Computed values

[r2SCAN+U] Cr2O(PO4) (C2/c): cell volume per atom = 10.9 Å³/atom
[DFT (r2SCAN)] tetragonal La5S4Cl (I4/m): cell volume per atom = 25.4 Å³/atom
[DFT-PBE] orthorhombic tungsten ditelluride (Pnma): cell volume per atom = 29.4 Å³/atom
[DFT (r2SCAN)] orthorhombic TiRhLiO4 (Imma): cell volume per atom = 10.6 Å³/atom
[r2SCANh] cubic RhK3 (Fm-3m): cell volume per atom = 31.9 Å³/atom
[DFT (r2SCAN)] Heusler InMnCu2: cell volume per atom = 14.7 Å³/atom [experiment: volume = 15.02 Å³/atom (diffraction)]
[DFT-PBE] cubic BiPd2Mg (Fm-3m): cell volume per atom = 18.9 Å³/atom
[DFT (r2SCAN)] hexagonal La3Ba2As4 (P63/mcm): cell volume per atom = 31.7 Å³/atom
[hybrid DFT (HSE06)] WZ indium phosphide: cell volume per atom = 25.7 Å³/atom [experiment: InP (F-43m): volume = 25.27 Å³/atom (diffraction)]
[DFT (r2SCAN)] MgZrNi (Fmmm): cell volume per atom = 17.8 Å³/atom
[r2SCAN+rVV10] SnPO3F (Cc): cell volume per atom = 14.3 Å³/atom [experiment: SnPO3F (P21/c): volume = 14.88 Å³/atom (diffraction)]
[DFT (r2SCAN)] monoclinic TcFeLaSrO6 (P21): cell volume per atom = 12.3 Å³/atom
[DFT (r2SCAN)] tetragonal LaI5 (I4122): cell volume per atom = 52.6 Å³/atom
[DFT (r2SCAN)] monoclinic Al2Re2VTa3 (C2): cell volume per atom = 15.6 Å³/atom
[DFT-PBE] orthorhombic CrCo2S6 (Pnnm): cell volume per atom = 14.3 Å³/atom
[hybrid DFT (HSE06)] orthorhombic Be3S2O8Cl2 (Fdd2): cell volume per atom = 16.5 Å³/atom